According to G0W0 with spin-orbit coupling, GaGeSiP [R3m, #160] has a theoretical band gap of 1.4 eV. According to HSE, AlIn3Cd2Ge2P8 [P-4, #81] has a theoretical band gap of 1.8 eV. At the HSE level, Sc2OSe2 [C2/m, #12] shows a theoretical band gap of 1.3 eV. According to r²SCAN, Sc2CuSi3 [P-6m2] has a theoretical band gap of 0.0 eV. At the HSE06 with spin-orbit coupling level, PtGeTe [P213, #198] shows a theoretical band gap of 0.5 eV. According to HSE, sodium hexafluorovanadate(III) (Na3VF6) [Ia-3, #206] has a theoretical band gap of 3.6 eV. According to r2SCANh, In4GeS4 [Pa-3, #205] has a theoretical band gap of 2.2 eV. According to HSE, BaMg6Si2As2 [R-3m] has a theoretical band gap of 0.9 eV. At the HSE level, ordered GeSe0.5S0.5 [P21/m, #11] shows a theoretical band gap of 0.4 eV. When GeSe0.5S0.5 (alloy, Pnma) is measured, the band gap is 1.28 eV (optical absorption). According to r2SCANh, gamma-tristrontium tungstate has a theoretical band gap of 4.4 eV. According to r2SCAN+rVV10, mercury indium selenide (HgIn2Se4) [P-42m, #111] has a theoretical band gap of 1.1 eV. Experimentally, HgIn2Se4 (I-4) has a band gap of 1.58 eV (experimental column of Table 2). At the TASK level, HBO2 [Cc] shows a theoretical band gap of 9.4 eV. At the HSE level, CF-type calcium monoaluminate shows a theoretical band gap of 6.8 eV. At the r²SCAN level, gallium beta-alumina (Al11GaO17) shows a theoretical band gap of 4.8 eV. According to r²SCAN, SnNiTh [P63mc, #186] has a theoretical band gap of 0.4 eV. At the GW (G0W0 from r2SCAN) level, BOF [Pca21] shows a theoretical band gap of 13.4 eV. At the r²SCAN level, InLaSb2 [Pnma, #62] shows a theoretical band gap of 0.0 eV. According to r2SCAN+U, beta-Cu2V2O7 [C2/c] has a theoretical band gap of 2.1 eV. As measured, Cu2V2O7 (C2/c) has a band gap of 2.22 eV (powder, diffuse reflectance). At the r²SCAN level, V7O12 [R-3] shows a theoretical band gap of 0.0 eV. According to HSE, SnTiO4 [Cmm2, #35] has a theoretical band gap of 3.6 eV. According to DD-r2SCANH with spin-orbit coupling, Cs2(NO3)Cl [Pnma] has a theoretical band gap of 7.6 eV. According to HSE, Zn2GeSiAs4 [I-4, #82] has a theoretical band gap of 1.4 eV. At the r2SCAN+rVV10 level, tetradymite-type Sb2Te2Se (remark: without spin-orbit coupling) shows a theoretical band gap of 0.2 eV. Experimentally, it has a band gap of 0.34 eV (296 K, optical transmission). According to DD-RSH-CAM with spin-orbit coupling, SrLiP [P63/mmc, #194] has a theoretical band gap of 2.2 eV. According to HSE, IrSrO3 [R-3, #148] has a theoretical band gap of 0.0 eV. Experiment gives IrSrO3 (Pnma) a band gap of 0 eV (a metal, no gap). According to r²SCAN, ScLi2Cs3F8 [P-3m1, #164] has a theoretical band gap of 6.4 eV. According to r²SCAN, LiCuBe4 [F-43m] has a theoretical band gap of 0.0 eV. At the G0W0 with spin-orbit coupling level, normal spinel magnesium orthostannate [Fd-3m, #227] shows a theoretical band gap of 4.8 eV. At the HSE level, ordered HgAs1.5P0.5 [Pm, #6] shows a theoretical band gap of 0.0 eV. According to DD-r2SCANH with spin-orbit coupling, TaK3SeS3 [R3c, #161] has a theoretical band gap of 4.4 eV. At the HSE level, MgZn4O5 [I4/m] shows a theoretical band gap of 3.2 eV. When Mg0.2Zn0.8O (wurtzite, P63mc) is measured, the band gap is 3.58 eV (film, 300 K, UV-Vis transmittance and reflectance). According to DD-r2SCANH with spin-orbit coupling, AlZnAsSe [R3m, #160] has a theoretical band gap of 2.7 eV.